GaAlPSb [Pm, no. 6], neutral Sb_P (site 3 of 3), 24-atom cell, from the pure elements; GAM; formation energy: 0.77 eV
Ti₂MoBi [P4/mmm, no. 123]; SG4; density of electronic states g(E) within roughly 0.4 eV on either side of the Fermi level: 0.762 states/eV per atom
BeZnSn₂As₄ [I4̄2m, no. 121], neutral V_Sn, 32-atom cell; MGGAC; calculated largest E_g near the Fermi energy: 0.796 eV; calculated ε(lowest unoccupied) − ε(highest occupied): 0.000 eV
Ti₄N₃ [I4/mmm, no. 139]; GGA-PBEsol; bulk modulus: 250 GPa
Pt₂AuSn₄, film with its surfaces parallel to the (0001) planes, about 9 Å thick (on the ordered crystal's own axes); GGA-PBEsol; calculated E_g: 0.00 eV
B8 aluminum arsenide, Se_Al, 1 in 18; r²SCAN+D3(BJ) (remark: doubtful: it includes the strain energy of another functional's geometry); substitution energy: 2.10 eV
UCu₂Si₂ [I4/mmm, no. 139]; LDA; calculated E_g: 0.00 eV [lab value: band gap = 0 eV (a metal, no gap)]
SrB₂C₂ [I4/mcm, no. 140]; GGA-PBEsol; electron band mass: 0.84 m_e
In₃Ga₃STe₅ [Cm, no. 8]; HISS; electron band mass: 0.38 m_e
TiPd₃Zn₂ [P4/mmm, no. 123], (110) surface plane, 8.1 Å film; AM05; calculated E_g: 0.00 eV
neptunium tribromide [P6₃/m, no. 176]; PET-OMat-S (machine-learned potential); volume: 30.7 Å³ per atom [lab value: volume = 29.73 Å³/atom (diffraction)]
Mg2HfTiN4 [P2/m]; GGA-PBEsol; volume: 10.4 Å³ per atom
Mg₂AgO₆I [R3, no. 146], neutral I_Mg (site 1 of 2), 40-atom cell; r²SCAN; average outward movement of the atoms coordinating the defect site: -0.034 Å; largest displacement of a host atom: 0.751 Å
Mg₃Cu₂Zn₂P₄ [P3̄m1, no. 164], neutral Cu_Zn, 33-atom cell, from the pure elements; MACE-MPA-0 (machine-learned potential); formation energy: -0.13 eV
MgSc₂Zr [P4/mmm, no. 123]; GGA-PBEsol; density of electronic states g(E) within roughly 0.4 eV on either side of the Fermi level: 1.089 states/eV per atom
Mg₃Ir₂RhSn₃ [P6̄2m, no. 189], neutral V_Sn, 27-atom cell; optPBE-vdW; density of electronic states g(E) within roughly 0.4 eV on either side of the Fermi level: 0.516 states/eV per atom
Mg₂ZrRh [F4̄3m, no. 216], In_Mg (next to 4 Mg and 4 Zr), 1 in 16; MS-PBEl (remark: doubtful: it includes the strain energy of another functional's geometry); substitution energy: -0.70 eV
ScPdGa, (001) film, about 8 Å thick, with Al for the outermost Ga; r²SCAN; E_vac − E_F: 4.29 eV
Ag₃Cu [P4/mmm, no. 123], (110) surface plane, 4.0 Å film; HSE03 (remark: doubtful); density of electronic states g(E) within roughly 0.2 eV on either side of the Fermi level: 0.236 states/eV per atom
Ga₂PBi [I4̄2d, no. 122], (110) surface plane, 8.3 Å film; MGGAC; ionization potential (IP): 5.11 eV
Y2CuAgSe4 [Pm]; HSE; calculated E_g: 2.09 eV
RuRh2Pd [P4/mmm], (110) surface, 5.7 Å film; mTASK; E_vac − E_F: 4.29 eV
Ca₂GaGeAs [P2₁/m, no. 11], Sb_Ge, 1 in 6; PET-OMAD-S (machine-learned potential); substitution energy: -0.62 eV
ScSbTe [I4/mmm, no. 139], (100) surface plane, 8.3 Å film; HSE (remark: doubtful: it includes the strain energy of another functional's geometry); γ_surf: 0.51 J/m2